Calculated properties

At the LAK level, TaSi$_7$C$_8$ [R3m] shows a calculated energy gap of 0.0 eV. According to DFT-PBEsol, ordered Ba$_{0.5}$Sr$_{0.5}$ZrO$_3$ [Pmm2] has a calculated energy gap of 3.1 eV. At the GW (G0W0 from PBE) level, tetragonal BaTiO$_3$ [P4mm] (-0.5% biaxial strain in the (100) plane) shows a calculated energy gap of 3.4 eV. Experiment gives unstrained BaTiO3 (P4mm) a band gap of 3.4 eV (bulk). According to HSE06@PBE, InAl$_2$Sb$_3$ [P3m1] has a calculated energy gap of 1.1 eV. According to r2SCAN+SOC, PtPdSi [P$\bar{6}$2m] (-1% biaxial strain in the (0001) plane) has a calculated energy gap of 0.0 eV. At the DFT-PBEsol level, tetragonal SiS$_2$ [I$\bar{4}$2d] (-4.5% uniaxial strain along [100], other dimensions held) shows a calculated energy gap of 2.6 eV. According to HSE06@PBE, ordered Ga$_{0.5}$Al$_{0.5}$N [P3m1] (-1% biaxial strain in the (0001) plane) has a calculated energy gap of 4.3 eV. At the PBE0 level, ordered PbZr$_{0.6}$Ti$_{0.4}$O$_3$ [Cm] shows a calculated energy gap of 4.5 eV. According to LAK, ordered Ge$_{0.25}$Si$_{0.75}$O$_2$ [P3] (+1.6% uniaxial strain along [0001]) has a calculated energy gap of 5.2 eV. According to HSE06@PBE, rock-salt KCl has a calculated energy gap of 6.5 eV. In the lab, KCl (Fm-3m) shows a band gap of 8.4 eV (direct). According to DFT (r2SCAN), Sr2MgB2O6 [C2/m] has a calculated energy gap of 5.5 eV. Measurements on it find an optical gap of 7.21 eV (single crystal, UV cut-off edge in transmission). At the optB88-vdW level, Ta$_2$O$_5$ [Pmm2] (+1.5% uniaxial strain along [010]) shows a calculated energy gap of 2.0 eV. In experiments on unstrained Ta2O5 (phase not stated), the band gap is 3.9 eV. At the DFT (LDA) level, a nanosheet of PbBr$_2$ shows a calculated energy gap of 2.6 eV. At the PBE0@PBE level, BaO$_2$ [Pnma] shows a calculated energy gap of 6.1 eV. At the LAK level, PbHg$_4$S$_5$ [Imm2] (-1% biaxial strain in the (100) plane) shows a calculated energy gap of 1.0 eV. According to DFT-PBEsol, FeNi2O3 [P-3m1] (+1.6% biaxial strain in the (10-10) plane) (remark: not the ground state) has a calculated energy gap of 0.0 eV.